Compound & Symmetry & Case & Method & Remark & Result & measured \\
\hline
WMoTe4 & Pmmn & sheet, 2 layers & r2SCAN+rVV10 & - & electron affinity χ 3.87 eV & - \\
ZrO2 & P42/nmc & Bi substituting for Zr, 1 in 8 & DFT-LDA & - & net magnetic moment of the simulation cell (spin only) 1 Bohr magnetons; max. atomic spin moment m_s 0.118 Bohr magnetons & - \\
orthorhombic PdSn(001) slab & - & slab thickness = 12.6 Å & DFT-LDA & doubtful: it includes the strain energy of another functional's geometry & surface energy 1.26 J m⁻² & - \\
monoclinic HfSnS2Se2 & P2/m & 2D sheet, 2-layer & rev-vdW-DF2 & - & work function 6.29 eV & - \\
calcite-type cadmium(II) carbonate & - & - & DFT-LDA & - & cell volume per atom 11.1 Å³ per atom & volume = 11.39 Å³/atom (diffraction) \\
Ga4AlPAs4 & Cm & (010) surface, 4.0 Å film & HSE06@PBE & - & E_vac − E_VBM 5.77 eV & - \\
monoclinic W2MoN3(010) slab & Cm & slab thickness = 4.3 Å & GGA-PBE & - & computed energy gap 0.00 eV & - \\
θ-tantalum(III) nitride & - & - & PET-OMat-S (machine-learned potential) & - & E_form -1.20 eV atom⁻¹ & TaN (phase not stated): formation enthalpy = -58.2 kcal/mol (298 K) \\
SrPbO3 & Imma & - & r²SCAN & - & density 7.629 g/cm³; average nearest-neighbor distance 2.235 angstrom; lattice parameter a 5.934 angstrom; lattice constant b 8.394 angstrom; unit-cell edge length c 5.993 angstrom; average distance from Sr to its 5 nearest neighbors 2.570 angstrom & SrPbO3 (orthorhombic distorted perovskite, Pnma): density = 7.79 g/cm³ \\
A15 vanadium-gallium & - & - & r²SCAN & doubtful & DOS near E_F (about ±0.4 eV) 1.182 states/eV per atom; spin polarisation of the electronic states near the Fermi level -22.65 % & - \\
monoclinic ZrPtSb2Br2 & Pm & 2D sheet, layer count 1 & GGA-PBE & doubtful: it includes the strain energy of another functional's geometry & E_form -0.61 eV atom⁻¹ & - \\
V6O7F5 & Amm2 & neutral C interstitial, 36-atom cell, from the pure elements & GGA-PBEsol & - & E_form 3.87 eV & - \\